DFT results

## zinc blende ZnSe
PBE results
computed band gap: 1.20 eV
experimental value: band gap 2.82 eV

## PdPtRb4C4(11-20) surface [P-3m1], 5.3 Å thick film
revPBE results
remark: doubtful
computed band gap: 1.51 eV

## ZrSiC2 [Cm]
PBE0@PBE results
computed band gap: 1.67 eV

## FeNi, slab cut parallel to the (001) plane, around 9 Å thick, {110} surface in the parent cubic setting
PBE results
computed band gap: 0.00 eV

## Sc2GaIn3N6 [Cm]
PBEsol results
computed band gap: 1.25 eV

## LiCo3Fe3Ge4 [R3m]
PBE results
computed band gap: 0.00 eV

## TiNbRu4Al2 [R-3m], (10-10) surface, 5.0 Å film
WC results
computed band gap: 0.00 eV

## PtSnSe4 [P2/c]
r2SCAN+rVV10 results
remark: doubtful: the gap is so narrow that the bands may be crossed or inverted
computed band gap: 0.14 eV

## Sn2NbSe6, two-dimensional crystal
revPBE results
computed band gap: 0.00 eV

## GaAgSbCl(11-20) surface [R3m], 4.4 Å thick film
LDA results
computed band gap: 2.09 eV

## Al2GaAs2P [P3m1]
PBEsol results
computed band gap: 1.17 eV

## ordered GaTe0.5Se0.5 [P63mc], two-dimensional crystal, 1 ML
HSE06@PBE results
computed band gap: 1.99 eV
experimental value: GaTe0.5Se0.5 (alloy, monoclinic, C2/m): band gap 1.8 eV (nanostructure, photoluminescence)